Computed values

crystal; space group; system; measured; method; remark; result
Co4Ti3Mn; Im-3m, No. 229; -; -; PBEsol; -; net magnetic moment μ 0.8 μ_B/atom
α-dimagnesium tricarbide; -; (001)-plane biaxial strain: -3.6%, cell clamped out of plane; -; LDA; -; "softest optical mode frequency at q = 0 (negative if unstable) 87.09 cm^-1; average electronic part of the relative permittivity 5.682; n_avg (long-wavelength limit, mean over directions) 2.384"
TiTa2Mo3; P4/mmm, No. 123; -; -; r2SCAN; -; volume per atom 16 Å³/atom
Tl2HfBr2I4; C2/m, No. 12; -; -; LDA; -; effective mass of electrons 0.75 m₀
Na2Pd3O4; Immm, No. 71; +1% axial strain in the [001] direction; -; optPBE-vdW; -; calculated lowest direct band-gap energy E_dir 0.289 eV
Ti2Pt; I4/mmm, No. 139; -; -; LDA; without LO-TO splitting; ω_max(Γ) 333 cm^-1
Ba3MgO4; Pm-3m; -; -; r2SCAN; doubtful: the cell and its end members may not have kept one structure; enthalpy of mixing ΔH_mix from the Fm-3m end members MgO and BaO 398.5 meV per atom
Y3Ge2; R-3m, No. 166; -; -; BEEF-vdW; -; density of states N(E) averaged over approximately EF ± 0.2 eV 1.285 states/eV per atom
SrMgO2; P3121; -; -; GW (G₀W₀@r2SCAN); -; calculated band gap 5.3 eV
ZrIrSi; Pnma; -; a = 6.557, b = 3.942, c = 7.413 Å (orthorhombic Co2Si-type, Pnma setting, powder X-ray diffraction, on the paper's own axes); r2SCAN; -; "density 10.73 g/cc; mean nearest-neighbour (NN) spacing 2.568 Å; unit-cell parameter a 6.570 Å; lattice parameter b 3.965 Å; unit-cell parameter c 7.399 Å; average distance from the Ir site to its 4 nearest neighbors 2.463 Å"
ZnC2N2S2; C2/m, No. 12; -; -; rVV10; -; formation energy from the elements 0.0 eV/atom
Pb2Sn2CdTe5; P3m1, No. 156; -; -; BLYP; without LO-TO splitting; ω_max(Γ) 149 cm^-1